Ta2Nb4S15 [Cm] by HSE06@PBE => calculated smallest direct gap 1.415 eV
rock-salt lead(II) selenide by r2SCAN+rVV10 => calculated smallest direct gap 0.582 eV [lab value: smallest direct gap = 0.29 eV (rocksalt, 300 K, direct)]
strontium zinc oxide (SrZnO2) [P3m1], pressurized to 0.5 GPa by HSE06@PBE => calculated smallest direct gap 2.780 eV [lab value: SrZnO2 (Pnma): band gap = 3.95 eV (nanostructure, optical absorption edge)]
cubic GeTe [Fm-3m] by GW (G0W0@PBE) => calculated smallest direct gap 0.432 eV
RbLaAsCl [R3m], in the CsLaAsCl lattice by PBEsol => calculated smallest direct gap 1.772 eV
MoSSe [P-6m2], (0001) biaxial strain, ε = -0.8% by HSE06@PBE => calculated smallest direct gap 1.592 eV
HInO2 [Pmn21] by PBE0@PBE => calculated smallest direct gap 3.941 eV [lab value: optical gap = 3.7 eV (at an unstated temperature, by diffuse reflectance, on a powder)]
NaCuSe [P4/nmm] by PBEsol (remark: doubtful: the gap is so narrow that the bands may be crossed or inverted) => calculated smallest direct gap 0.019 eV
In5P4As [Imm2], +3% uniaxial strain along [010] by PBE0 => calculated smallest direct gap 1.366 eV
NaMgSb [P4/nmm] by r2SCAN+D3(BJ) => calculated smallest direct gap 1.629 eV
PtSSe, sheet by PBE => calculated smallest direct gap 1.669 eV
barium aluminum tantalate (Ba2AlTaO6) [Fm-3m] by PBEsol => calculated smallest direct gap 3.655 eV